First-principles data

Experimentally, CaZnGe2O6 (C2/c) has a volume of 12.01 Å³/atom (298 K, diffraction).
Task: estimate the MACE-MPA-0 (machine-learned potential) result for CaZnGe2O6 in P4/mmm, No. 123.
Answer: atomic volume 10.6 Å³/atom

Experiment gives unstrained SrCu5 (P6/mmm) a volume of 16.21 Å³/atom (diffraction).
Task: estimate the r²SCAN result for CaCu5-type SrCu5 (+4.5% biaxial strain in the (0001) plane).
Answer: atomic volume 16.6 Å³/atom

Q: What does PET-OMat-S (machine-learned potential) give for ordered Zn0.5Hg0.5Se0.5Te0.5 in Pmm2, No. 25?
A: The atomic volume is 30.0 Å³/atom.

Q: What does SevenNet-0 (machine-learned potential) give for CuZr in Pm-3m, No. 221 (-0.5% uniaxial strain along [110])?
A: The atomic volume is 17.5 Å³/atom.

Q: What does PET-OMat-S (machine-learned potential) give for LiCuGa2S4 in C2?
A: The atomic volume is 19.6 Å³/atom.

Q: What does PBE+D3 give for ordered In0.125Ga0.875Se0.5S0.5 in Cm, No. 8 (-2% uniaxial strain along [010])?
A: The atomic volume is 24.2 Å³/atom.

Task: estimate the PET-MAD-S 1.6 (machine-learned potential) result for ordered Si0.5Sn0.5 in Pmm2, No. 25.
Answer: atomic volume 27.2 Å³/atom

Task: estimate the optB88-vdW result for GaBNP in P-6m2, No. 187.
Answer: atomic volume 15.6 Å³/atom

Q: What does LDA give for ordered Ga0.5Al0.5As0.25Sb0.75 in R3m, No. 160?
A: The atomic volume is 26.6 Å³/atom.

Task: estimate the MACE-MPA-0 (machine-learned potential) result for HfZr2MoC2N2 in Cm, No. 8 (+1.5% biaxial strain in the (001) plane).
Answer: atomic volume 12.4 Å³/atom

When unstrained LiZnP (F-43m) is measured, the volume is 16.08 Å³/atom (diffraction).
Q: What does PET-MAD-S 1.6 (machine-learned potential) give for LiZnP in F-43m, No. 216 (+0.75% uniaxial strain along [110])?
A: The atomic volume is 15.6 Å³/atom.

Q: What does PET-OMat-S (machine-learned potential) give for K2RuMoO6 in P4/mmm?
A: The atomic volume is 12.2 Å³/atom.

Q: What does GGA-PBE give for Hf2ZrRuN4 in Pmmm, No. 47 (+1.6% biaxial strain in the (001) plane)?
A: The atomic volume is 11.6 Å³/atom.

Task: estimate the SevenNet-0 (machine-learned potential) result for GaPN2O in Cm, No. 8 (-1.5% biaxial strain in the (001) plane).
Answer: atomic volume 12.0 Å³/atom

In experiments on unstrained MgAg (Pm-3m), the volume is 18.00 Å³/atom (diffraction).
Task: estimate the SevenNet-0 (machine-learned potential) result for B2 MgAg in Pm-3m (-1.5% biaxial strain in the (111) plane).
Answer: atomic volume 18.3 Å³/atom

Measurements on unstrained CuInSe2 (I-42d) find a volume of 24.30 Å³/atom (293 K, diffraction).
Task: estimate the WC result for CuAu-type CuInSe2 (-2% biaxial strain in the (001) plane).
Answer: atomic volume 23.8 Å³/atom

Task: estimate the GGA-PBEsol result for ordered Si0.5Ge0.5 in P21/m, No. 11 (+1% biaxial strain in the (001) plane).
Answer: atomic volume 21.6 Å³/atom

Task: estimate the LDA result for ordered W0.5Mo0.5SeTe in P-6m2, No. 187.
Answer: atomic volume 21.5 Å³/atom

In the lab, unstrained Li2TiO3 (C2/c) shows a volume of 8.86 Å³/atom (diffraction).
Task: estimate the GGA-PBE result for beta-Li2TiO3 in C2/c, No. 15 (+1% biaxial strain in the (100) plane).
Answer: atomic volume 9.2 Å³/atom

Experiment gives unstrained Zn (P63/mmc) a volume of 15.21 Å³/atom (diffraction).
Q: What does SevenNet-l3i5 (machine-learned potential) give for hexagonal close-packed Zn (+0.75% biaxial strain in the (11-20) plane)?
A: The atomic volume is 15.6 Å³/atom.

Task: estimate the MACE-MPA-0 (machine-learned potential) result for Cd3Ga2O6 in R3m, No. 160.
Answer: atomic volume 13.8 Å³/atom

Q: What does PET-OMat-S (machine-learned potential) give for ThZn4C4 in I4/m, No. 87?
A: The atomic volume is 13.1 Å³/atom.

Task: estimate the optB88-vdW result for NbTiSiGe in Pmmm, No. 47 (at 10 GPa).
Answer: atomic volume 15.3 Å³/atom

Task: estimate the GGA-PBE result for Li6BiAs in P4/mmm, No. 123.
Answer: atomic volume 16.7 Å³/atom

In the lab, InN (P63mc) shows a volume of 15.39 Å³/atom (diffraction).
Task: estimate the GFN1-xTB (tight binding) result for InN.
Answer: atomic volume 17.4 Å³/atom

Measurements on Au (Fm-3m) find a volume of 16.88 Å³/atom (293 K, diffraction).
Q: What does RPBE give for Au?
A: The atomic volume is 18.5 Å³/atom.

Q: What does PET-OMat-S (machine-learned potential) give for Zr2C in R-3m, No. 166?
A: The atomic volume is 17.3 Å³/atom.

Q: What does SCAN give for ordered PbS0.5Se0.5 in P4/mmm, No. 123?
A: The atomic volume is 27.8 Å³/atom.

Q: What does PET-OMAD-S (machine-learned potential) give for PbSi2Ge3 in C222, No. 21 (+3% biaxial strain in the (010) plane)?
A: The atomic volume is 24.8 Å³/atom.

Q: What does GFN1-xTB (tight binding) give for ordered Ge0.3125Si0.6875 in Pm, No. 6 (+2% biaxial strain in the (010) plane)?
A: The atomic volume is 23.3 Å³/atom.

Task: estimate the GFN1-xTB (tight binding) result for Ga4Al3As7 in Cm (+1.2% biaxial strain in the (100) plane).
Answer: atomic volume 23.4 Å³/atom

Task: estimate the vdW-DF-C09 result for Ni3Fe3Sn2 in P-6m2.
Answer: atomic volume 13.0 Å³/atom